Benchmark for BaCaVO(PO4)2 (P21/c)

Volume: calculated: r2SCAN+U 13.05 Å³/atom | expt.: 13.03 Å³/atom (diffraction)